* AuAgCl6 [P312]: r2SCAN50 (remark: doubtful) calculated band gap 3.1 eV
* In$_4$AlP$_3$Sb$_2$ [Imm2], on the lattice of In4AlAs3Sb2: HSE06 calculated minimum vertical band gap 0.398 eV
* Sc$_2$Ta$_2$BC$_2$ [P1], on the lattice of Sc2Mo2BC2: HSE03 mean density of states in a window of roughly ±0.4 eV centred on E$_F$ 0.349 states/eV per atom
* Ir$_3$Al [I4/mcm], at 10 GPa: LAK mean density of states in a window of roughly ±0.2 eV centred on E$_F$ 0.625 states/eV per atom
* LuAlB$_2$O$_6$ [R$\bar{3}$]: PBEsol (remark: doubtful) direction-averaged hole mass m$_h$ (harmonic mean) 1.274 m₀
* Hg$_2$InGa$_4$ [C2/m]: PBEsol ρ$_{calc}$ 9.022 g/cm^3, mean NN distance 2.811 Å, unit-cell parameter a 10.37 Å, lattice constant b 5.407 Å, c-axis length 6.608 Å, cell angle beta (conventional cell) 127.8 °
* Fe7RhNi2 [P3m1]: PBEsol (remark: doubtful) magnetization M 0.5 μ_B/atom
* Sr4O2TeSe [Amm2]: HSE06 calculated band gap 2.4 eV
* AgZnIn$_2$ [R$\bar{3}$m]: LDA (remark: doubtful) mean Fermi velocity ⟨v$_F$⟩ 9.627 10⁵ m/s
* Mg$_2$Zr$_2$Pt$_3$ [R$\bar{3}$m]: PBEsol mean density of states in a window of roughly ±0.2 eV centred on E$_F$ 0.527 states/eV per atom
* Sr$_2$Pt$_3$ZnGe$_4$ [P$\bar{4}$m2]: HSE06 calculated band gap 0.0 eV
* 2H-YCuO$_2$ [P6$_3$/mmc], -4.5% biaxial strain in the (0001) plane, other dimensions held: GW (G0W0@r2SCAN) photon energy at which the absorption coefficient reaches 10 μm⁻¹ 3.732 eV, R(589 nm) 14.37 %, n at 589 nm 2.221, absorption index k at 589 nm 0.000, n at 193 nm 1.651, absorption index k at 193 nm 0.482
* BeHgGe$_2$As$_4$ [P1]: PET-OMAD-S (machine-learned potential) transverse wave speed c$_T$ in a polycrystalline solid 2.319 km s⁻¹, elastic Debye temperature θ$_D$ 273.9 K
* Ge [P43212], +1% biaxial strain in the (001) plane: r2SCAN+rVV10 electron band mass 0.09 m₀; vs measured: unstrained Ge (Fd-3m): electron mass = 1.64 m_e (heavy electrons (larger of two masses))
* Ca$_5$Bi$_2$O$_2$ [P4/mmm], +2.4% biaxial strain in the (001) plane: SOGGA11 median photon energy of the optical transitions 3.773 eV, E(ε) − E(0) 7.606 meV/atom, average in-plane normal stress (+ tensile, − compressive) 2.185 GPa
* BaCa$_3$S$_4$ [Cmmm], P2/m order: vdW-DF3-opt2 calculated band gap 2.1 eV
* Ti$_2$CrCoPt$_2$Al$_2$ [P4mm]: PBEsol volume 14 Å³/atom
* NiPd$_7$B$_4$ [Cm], -0.8% uniaxial strain along [001]: PET-MAD-S 1.6 (machine-learned potential) E(ε) − E(0) 0.474 meV/atom, uniaxial stress (+ tensile, − compressive) -1.527 GPa
* Nb$_2$V$_2$Pt [Cm]: LDA (remark: doubtful: it includes the strain energy of another functional's geometry) ΔE vs. P2/m order -15.65 meV/atom
* CdHfF$_6$ [R$\bar{3}$]: PBEsol unit-cell parameter a 5.937 Å, c-axis length 14.62 Å, ρ$_{calc}$ 4.518 g/cm^3, mean NN distance 2.030 Å
* Pt$_2$Pd$_2$Ni$_5$ [C2/m]: PBEsol+DMFT calculated band gap 0.0 eV
* MgCdZn$_2$S$_4$ [R3m]: r²SCAN unit-cell parameter a 3.937 Å, c-axis length 38.85 Å, ρ$_{calc}$ 3.780 g/cm^3, mean NN distance 2.375 Å, shortest Zn–neighbor distance in the first coordination shell 2.325 Å, distance from Zn to its farthest first-shell neighbor 2.386 Å
* Zr$_2$PtPd$_3$Si$_4$ [P$\bar{4}$m2]: PET-OMat-S (machine-learned potential) volume 16 Å³/atom
* Ta$_6$Te [C2/c]: LDA (remark: doubtful: it includes the strain energy of another functional's geometry) formation energy from the elements 0.2 eV per atom
* MgV$_2$S$_4$ [Imm2], at 4 GPa: PET-MAD-S 1.6 (machine-learned potential) volume 16 Å³/atom
* FeAu$_5$ [Cmmm]: EAM (force field) (remark: not the ground state) lowest zone-center optical phonon frequency (negative if imaginary) 72.34 cm⁻¹
* RbMnBi [P4/nmm]: rev-vdW-DF2 largest atomic spin magnetic moment 3.892 μ_B, local orbital moment on the most magnetic species 0.114 μ_B; vs measured: ordered moment = 4.24 μB (powder, for Mn, 4.2 K, neutron diffraction)
* Cd5S4Te [I-4]: r²SCAN volume 27 Å³/atom
* Mg$_3$Al$_2$P$_4$ [C2/c], at 1.5 GPa: mTASK photon energy at which the absorption coefficient reaches 10 μm⁻¹ 4.151 eV, R(589 nm) 20.32 %, n at 589 nm 2.642, absorption index k at 589 nm 0.000, n at 193 nm 2.781, absorption index k at 193 nm 2.669
* FeMg6Ge2 [P-62m]: PBEsol lowest zone-center optical phonon frequency (negative if imaginary) 54.85 cm⁻¹
* beta-beryllium oxide, -1% uniaxial strain along [100]: MACE-MPA-0 (machine-learned potential) E(ε) − E(0) 0.640 meV/atom, uniaxial stress (+ tensile, − compressive) -2.854 GPa
* Fe$_{10}$CoPd [C2/m], -2% uniaxial strain along [010]: HSE06 magnetization M 2.6 μ_B/atom